First-principles data

We ran HISS on a neutral P-on-S antisite in a sheet of Ag2CdP2S6 (33-atom cell) (remark: doubtful) and found that its CBM depth below vacuum is 5.0 eV.

Measurements on Zn3MgO4 (alloy, P63mc) find a band gap of 3.83 eV (film, optical absorption). When Zn3MgO4 (Cmmm, No. 65) is calculated with HSE06, the calculated width of the largest electronic gap close to EF is 3.126 eV and the calculated energy of the lowest unoccupied state relative to the highest occupied state is 3.126 eV.

We ran r2SCAN on Ni2RhSc3Ge3 (Amm2, No. 38) and found that its density of electronic states g(E) within roughly 0.4 eV on either side of the Fermi level is 0.486 states/eV per atom.

When a neutral Co-on-Ru antisite (site 2 of 2) in Ru3Rh2CoAl6 (Immm) (24-atom cell, from the pure elements) is calculated with r2SCAN, the E_f is 0.5 eV.

We ran r2SCAN on IrGe4 (P3121) and found that its density of electronic states g(E) within roughly 0.4 eV on either side of the Fermi level is 0.213 states/eV per atom.

When a nanosheet of MnSbTe (P3m1, No. 156) (layer count 1) is calculated with LDA (remark: doubtful: it includes the strain energy of another functional's geometry), the formation energy is 0.2 eV/atom.

We ran vdW-DF-C09 on LiBi (P4/mmm) and found that its formation energy is -0.4 eV/atom.

When Zr6Sc2SO (Fm-3m, No. 225) is calculated with LDA (VWN) (remark: doubtful: it includes the strain energy of another functional's geometry), the energy relative to the composition-weighted average of ScZr3O and ScZr3S in their Pm-3m forms is -50.91 meV per atom.

We ran PBEsol+DMFT on Co2YP2 (P-3m1, No. 164) and found that its largest paramagnetic-state d-shell local moment at long times is 0.142 μ_B and its largest equal-time local magnetic moment of any d shell is 1.407 μ_B.

When Ag3Pt5 (Cmmm, No. 65) is calculated with PBEsol, the density of electronic states g(E) within roughly 0.4 eV on either side of the Fermi level is 0.855 states/eV per atom.

When TlHf2C MAX phase is calculated with OFR2, the density of electronic states g(E) within roughly 0.4 eV on either side of the Fermi level is 0.275 states/eV per atom.

When H substituting for O in rhombohedral KNbO3 (R3m) (1 in 21) is calculated with r2SCAN, the lattice parameter a is 5.656 angstrom, the lattice constant c is 6.937 angstrom, the mean distance between the dopant and its 2 nearest neighbours is 2.178 angstrom and the ΔV_atom/V_atom is -1.288 %.

We ran PET-OMat-S (machine-learned potential) on NbTiSb (P4/nmm, No. 129) and found that its lowest q = 0 optical phonon frequency ν_opt (minus sign if imaginary) is 96.10 cm⁻¹.

We ran MEAM (force field) on the (010) surface of FePd5 (Cmmm) (17.2 Å film) and found that its E_surf is 1.8 J m-2.

When the (110) Rh3V2Mg surface (P4/mmm, No. 123) (thickness t = 8.0 Å) is calculated with PBEsol, the vacuum work function is 4.5 eV.

When a neutral vacancy on the magnesium sublattice (site 3 of 3) in Sn3GaMg4Ba2 (P-4m2, No. 115) (30 atoms per supercell, pure elements as reference) is calculated with PBEsol (remark: doubtful: the cell's symmetry or starting geometry may have kept it from a lower structure), the E_f is 0.9 eV.

We ran HSE06 on Pb2MgCdSn2Se6 (C2) and found that its calculated band-gap energy is 0.7 eV.

When the (11-20) PdLaAs surface (P6_3/mmc, No. 194) (thickness t = 6.5 Å) is calculated with PBEsol, the E_surf is 1.3 J m-2.

We ran r2SCAN on the (100) surface of Mn4GaAl (Cmmm) (5.8 Å film) (remark: doubtful) and found that its spin polarization near the Fermi level is -30.33 %.

We ran HSE06 on a neutral Hf-on-Au antisite in Hf3IrAu2Al3 (P31m) (27-atom cell, from the pure elements) (remark: doubtful: it includes the strain energy of another functional's geometry) and found that its E_f is 4.0 eV.

We ran LDA (VWN) on the (110) InNbZr2 surface (P4/mmm, No. 123) (thickness t = 12.4 Å) (remark: doubtful: it includes the strain energy of another functional's geometry) and found that its E_surf is 1.8 J m-2.

We ran r2SCAN on magnesium substituting for silver (12-fold site) in Zn4Ag8La (I4/mmm, No. 139) (6.25% Mg doping) and found that its density of electronic states g(E) within roughly 0.4 eV on either side of the Fermi level is 0.385 states/eV per atom.

When SnYLa2 (P4/mmm, No. 123) is calculated with HSE06, the density of electronic states g(E) within roughly 0.4 eV on either side of the Fermi level is 0.983 states/eV per atom.

When the (101) Au4PtSc5 surface (P4/mmm, No. 123) (thickness t = 6.6 Å) is calculated with HSE03 (remark: doubtful: it includes the strain energy of another functional's geometry), the E_surf is 1.5 J m-2.